First-principles data

## orthorhombic Au4PbSiP2As2 [Amm2, orthorhombic]
DFT (PBEsol) results
formation energy from the elements: 0.10 eV atom⁻¹

## rhombohedral SnSi4C3Ge2 [R3m, rhombohedral], at 8 gigapascals
DFT-LDA results
mean atomic volume: 14.0 Å3/atom

## tetragonal Ti6PtPd [P4/mmm, tetragonal]
PET-OMat-S (machine-learned potential) results
remark: without LO-TO splitting
highest phonon wavenumber at q = 0 (without LO–TO splitting): 245 cm⁻¹

## α-germanium monosulfide, +2% uniaxial deformation along [001]
rev-vdW-DF2 results
strain energy: 0.460 meV atom⁻¹
uniaxial stress (tension positive): 0.436 GPa

## tetragonal Fe7CoPdNi5 [P4mm, tetragonal], (001) biaxial strain, ε = -1.5%
MACE-MPA-0 (machine-learned potential) results
mean atomic volume: 11.7 Å3/atom

## cubic Ba2SmPaO6 [Fm-3m, cubic]
hybrid DFT (HSE06) results
computed bandgap: 0.00 eV

## monoclinic ScGa2AlO6 [Cm, monoclinic]
MACE-MPA-0 (machine-learned potential) results
softest optical mode frequency at q = 0 (negative if unstable): 104.4 cm⁻¹

## tetragonal barium calcium tungstate (Ba2CaWO6) [I4/m, tetragonal], (110) biaxial strain, ε = -4.5%
vdW-DF results
computed bandgap: 2.73 eV
experimental value: unstrained Ba2CaWO6 (I4/m): optical gap 3.6 eV (at room temperature, from the onset of optical absorption)

## A15 Mo3Pt
DFT-LDA results
length of lattice vector a: 4.937 Å
calculated density: 13.33 g/cm³
mean nearest-neighbor separation: 2.541 Å
experimental value: a = 4.989 Å (A15)

## Sc4GaN5 [R-3m]
DFT-LDA results
formation energy from the elements: -1.99 eV atom⁻¹

## Sn3Si3C2Ge4 [Pmm2]
DFT (PBEsol) results
electronic density of states near the Fermi level (within about 0.4 eV): 0.153 states/eV per atom

## triclinic ordered PtS0.5Se1.5 [P1, triclinic]
SevenNet-0 (machine-learned potential) results
remark: doubtful: it includes the strain energy of another functional's geometry
energy relative to the ordered Pm structure: -0.136 meV atom⁻¹

## monoclinic LiAgGeS3 [P21, monoclinic]
DFT (PBE) results
computed bandgap: 1.49 eV

## tetragonal ordered Cd0.5Zn0.5S [P-4m2, tetragonal], (110) biaxial strain, ε = +1%
HSE06@PBE results
computed bandgap: 2.27 eV

## orthorhombic In2Ga [Fmmm, orthorhombic], Fmm2-type ordering
DFT (PBEsol) results
length of lattice vector a: 4.666 Å
cell length b: 4.684 Å
c-axis lattice parameter: 12.59 Å
calculated density: 7.227 g/cm³
mean nearest-neighbor separation: 3.059 Å

## cubic Li2AuGa [F-43m, cubic], at 15 gigapascals
DFT-LDA results
computed bandgap: 0.00 eV

## rhombohedral Li7Au2N3 [R-3m, rhombohedral]
DFT (PBE) results
remark: without LO-TO splitting
highest phonon wavenumber at q = 0 (without LO–TO splitting): 745 cm⁻¹

## orthorhombic WTa3O8 [Pmmm, orthorhombic], +1.6% uniaxial deformation along [100]
LAK results
computed bandgap: 0.00 eV

## rhombohedral ordered In0.25Al0.75P [R3m, rhombohedral]
GW (G0W0 from PBE) results
computed bandgap: 1.90 eV

## cubic PtSnSe [P213, cubic]
DFT (PBE) results
mean atomic volume: 21.5 Å3/atom

## TaMoSe4 [P-6m2]
rev-vdW-DF2 results
remark: without LO-TO splitting
highest phonon wavenumber at q = 0 (without LO–TO splitting): 331 cm⁻¹

## trigonal ZrSi7C8 [P3m1, trigonal]
DFT (PBEsol) results
formation energy from the elements: -0.16 eV atom⁻¹

## AlPN2 [Pmma]
DFT-LDA results
remark: doubtful: it includes the strain energy of another functional's geometry
formation energy from the elements: -0.39 eV atom⁻¹

## monoclinic PdNiSi2 [P21/m, monoclinic]
DFT (PBE) results
mean atomic volume: 13.7 Å3/atom